| crystal | space group | case | experiment | method | volume [Å³/atom] |
|---|---|---|---|---|---|
| orthorhombic GeSi5 | No. 21 | - | - | Tersoff (force field) | 20.4 |
| orthorhombic Sr2Co2In | No. 71 | without spin polarization | - | r2SCAN | 23.2 |
| cubic Cs3SbBr6 | No. 225 | - | - | WC | 43.5 |
| monoclinic CdHgZn6Te8 | No. 8 | +1.5% [010] uniaxial strain | - | PBEsol | 29.7 |
| La2Pd3CuGa4 | P-4m2 | -0.8% uniaxial strain along [100] | - | r2SCAN | 19.3 |
| tetragonal LaCuGa3 | No. 107 | +2% [110] uniaxial strain | unstrained LaCuGa3 (I4mm): volume = 19.17 Å³/atom (293 K, diffraction) | MACE-MPA-0 (machine-learned potential) | 19.8 |
| tetragonal TiMo2Al2 | No. 127 | - | - | HSE06 | 15.3 |
| tetragonal Ba2Ca2PBiS | No. 107 | - | - | MACE-MPA-0+D3(BJ) (machine-learned potential) | 32.6 |
| TaP | Cmcm | -2% biaxial strain in the (001) plane | - | PBEsol | 14.5 |
| tetragonal TiWRu3Co3 | No. 115 | (100) plane strained biaxially by +1% | - | PBEsol | 12.6 |
| tetragonal NbRhNi2 | No. 123 | - | - | PBEsol | 12.7 |
| trigonal AgInTe2 | No. 156 | (0001) plane strained biaxially by +0.8% | unstrained AgInTe2 (I-42d): volume = 33.02 Å³/atom (diffraction) | PBEsol | 33.5 |
| Mg3PN3 | P63/mmc | at 4.5 GPa | - | HSE06 | 12.4 |
| inverse perovskite Sc3InN | - | P = 4.5 GPa | Sc3InN (Pm-3m) at ambient pressure: volume = 17.60 Å³/atom (diffraction) | LDA | 16.2 |
| Ag2CuAl5 | Cmmm | - | - | PBEsol | 15.6 |
| orthorhombic Zr4N4AtI3 | No. 38 | - | - | PET-MAD-S 1.6+D3(BJ) (machine-learned potential) | 24.4 |
| orthorhombic YbI2 | No. 58 | - | - | PBEsol | 38.7 |
| Y3P2 | R-3m | - | - | PBEsol | 25.3 |
| tetragonal CuAuSn | No. 139 | +3.6% [100] uniaxial strain | - | SevenNet-l3i5 (machine-learned potential) | 19.1 |
| orthorhombic MgCdSi2As4 | No. 39 | - | - | r2SCAN | 23.9 |
| orthorhombic BaLuLiS2Te | No. 63 | - | - | r2SCAN | 27.2 |
| rhombohedral Li6UO6 | No. 166 | +3% [1-100] uniaxial strain | unstrained Li6UO6 (R-3m): volume = 11.35 Å³/atom (diffraction) | BEEF-vdW | 11.9 |
| hexagonal Cd4Pd2GaAl | No. 187 | (0001) plane strained biaxially by -2.4% | - | r2SCAN-L | 18.3 |
| tetragonal Fe6InGe | No. 123 | - | - | PBEsol | 12.4 |
| trigonal Hf3TiSe5Te3 | No. 156 | - | - | r2SCAN+D3(BJ) | 26.2 |
| orthorhombic TaWIr3Co3 | No. 38 | - | - | HSE06 | 13.6 |
| orthorhombic HfZrNi2Au | No. 65 | (001) plane strained biaxially by +1% | - | BEEF-vdW | 16.7 |
| tetragonal Ta2TiMo5 | No. 139 | - | - | r2SCAN | 16.1 |
| tetragonal Sr2AlNbO6 | No. 123 | +2% [001] uniaxial strain | - | HSE06 | 12.1 |
| rhombohedral Ba3NiO4 | No. 167 | - | - | rigid-ion Morse (force field) | 18.9 |
| In2Si2O7 | P21/c | - | In2Si2O7 (C2/m): volume = 11.89 Å³/atom (300 K, diffraction) | r2SCAN | 11.9 |
| Mo3Pt2Cu3 | R32 | - | - | PBEsol | 14.2 |